According to DFT (r2SCAN), monoclinic Sr₂SnAsP (P2₁/m) has a r2SCAN E_g w/o SOC of 0.56 eV.
According to DFT (r2SCAN), tetragonal NaInSnS₄ (I4̄) has a r2SCAN E_g w/o SOC of 2.62 eV. Measurements on NaInSnS4 (hexagonal) find a band gap of 2.4 eV.
At the DFT (r2SCAN) level, tetragonal Cs₄Ca₃F₁₀ (I4/mmm) shows a r2SCAN E_g w/o SOC of 7.24 eV.
At the DFT (r2SCAN) level, MgBeSn2As4 (I-4) shows a r2SCAN E_g w/o SOC of 0.94 eV.
According to DFT (r2SCAN), C10H10N4O2S2 (P-1) has a r2SCAN E_g w/o SOC of 3.06 eV.
At the DFT (r2SCAN) level, orthorhombic Sr₂HgAs₂ (Cmc2₁) shows a r2SCAN E_g w/o SOC of 0.44 eV.
At the DFT (r2SCAN) level, SrHf15O31 (P1) shows a r2SCAN E_g w/o SOC of 3.74 eV.
At the DFT (r2SCAN) level, monoclinic MgBe₂Se₃ (Cc) shows a r2SCAN E_g w/o SOC of 3.18 eV.
At the DFT (r2SCAN) level, LiBaGaN2 (C2/m) shows a r2SCAN E_g w/o SOC of 1.25 eV.
According to DFT (r2SCAN), triclinic C₁₂H₁₄MgN₄O₁₀ (P1̄) has a r2SCAN E_g w/o SOC of 3.76 eV.
According to DFT (r2SCAN), orthorhombic Li₂MgI₂Br₂ (Cmmm) has a r2SCAN E_g w/o SOC of 4.22 eV.
According to DFT (r2SCAN), tetragonal Sr₄BiAsO (I4mm) has a r2SCAN E_g w/o SOC of 1.45 eV.
At the DFT (r2SCAN) level, monoclinic C₂H₆N₆ (P2₁/c) shows a r2SCAN E_g w/o SOC of 4.17 eV.
According to DFT (r2SCAN), monoclinic LaIn₂AlS₆ (C2/c) has a r2SCAN E_g w/o SOC of 2.42 eV.
At the DFT (r2SCAN) level, triclinic C₁₅H₁₄N₂OS (P1̄) shows a r2SCAN E_g w/o SOC of 2.82 eV.
At the DFT (r2SCAN) level, monoclinic Rb₂K₃IO₆ (C2/m) shows a r2SCAN E_g w/o SOC of 2.48 eV.
According to DFT (r2SCAN), perovskite LaWN₃ has a r2SCAN E_g w/o SOC of 1.47 eV. Measurements on it find a band gap of 1.2 eV (powder).
At the DFT (r2SCAN) level, tetragonal CaAl₂Se₄ (I422) shows a r2SCAN E_g w/o SOC of 3.28 eV.
According to DFT (r2SCAN), triclinic C₁₃H₁₀BrN₃O₂ (P1̄) has a r2SCAN E_g w/o SOC of 3.18 eV.
According to DFT (r2SCAN), C12H11CdN5O6 (P-1) has a r2SCAN E_g w/o SOC of 3.16 eV.
According to DFT (r2SCAN), trigonal Hg₃SnS₂F₆ (P3̄m1) has a r2SCAN E_g w/o SOC of 3.75 eV.
At the DFT (r2SCAN) level, C28H28Br2N4O10Zn (P-1) shows a r2SCAN E_g w/o SOC of 2.67 eV.
At the DFT (r2SCAN) level, tetragonal Ag₃Hg₂In₃Te₈ (P4̄) shows a r2SCAN E_g w/o SOC of 0.30 eV.
At the DFT (r2SCAN) level, beta-OsP₄ shows a r2SCAN E_g w/o SOC of 1.47 eV. As measured, it has a band gap of 0.6 eV (h, triclinic, powder, 450 to 500 K, thermal gap, twice the resistivity activation energy, resistivity vs temperature).